Within GLLB-SC, trigonal BeCdNCl in No. 156 (remark: doubtful) is found to have a hole mass (harmonic mean over directions) of 0.615 m_e.
Within PET-OMat-S (machine-learned potential), cubic VPd₂Pb in No. 225 (remark: not the ground state) is found to have a formation energy of -0.01 eV per atom.
Within PBE, tetragonal InAuO in No. 123 is found to have a volume of 18.2 Å³ per atom.
hexagonal HfSiC₂ in No. 186 (+1.5% (10-10) biaxial strain, out-of-plane dimension fixed) was studied in r2SCAN, where its computed smallest direct gap equals 1.376 eV.
wurtzite ZnO in P63mc (-0.5% uniaxial strain along [11-20]) was studied in Tersoff (force field), where its volume equals 11.8 Å³ per atom. Measurements on unstrained ZnO (P63mc) find a volume of 11.80 Å³/atom (diffraction).
trigonal ordered SnS₁.₅Se₀.₅ in No. 156 was studied in PBEsol+D3(BJ), where its computed smallest direct gap equals 1.193 eV.
elpasolite K₂NaAlF₆ ((111) in-plane biaxial strain of +1%) was studied in PBEsol, where its static dielectric constant equals 7.8.
Within SevenNet-0 (machine-learned potential), cubic PbSnHfTiO₆ in No. 216 is found to have a volume of 13.3 Å³ per atom.
Within GLLB-SC, a freestanding sheet of ordered GaTe₀.₅Se₀.₅ is found to have a computed band gap of 2.17 eV.
cubic Mg₄Co₇As₆ in No. 229 was studied in PBE, where its largest spin moment on one atom equals 0.000 μB.
Within PBEsol, GaBP2 in R3m is found to have a computed smallest direct gap of 1.222 eV.
Within PBE+U, Heusler TmAu₂In in No. 225 is found to have a density of states within about 0.2 eV of the Fermi level of 2.238 states/eV per atom, a mean Fermi velocity of 1.985 10⁵ m/s, a spin polarisation near the Fermi level of -80.19 % and a largest spin moment on one atom of 1.422 μB.
Within WC, MnCoPt3Ni3 in P-4m2 is found to have a density of states within about 0.2 eV of the Fermi level of 1.283 states/eV per atom, a spin polarisation near the Fermi level of -51.96 % and a largest spin moment on one atom of 3.060 μB.
tetragonal BaSrIrO₄ in No. 107 ((001) in-plane biaxial strain of -2.4%) was studied in MACE-MPA-0 (machine-learned potential), where its volume equals 14.7 Å³ per atom.
Within PBE+D3(BJ), monoclinic FeSbS₄ in No. 8 is found to have a volume of 19.0 Å³ per atom.
Within PBE+D3(BJ), trigonal Mg₂SiO₄ in No. 164 (+2% [0001] uniaxial strain, lateral dimensions fixed) is found to have a mean electron effective mass of 0.39 electron masses.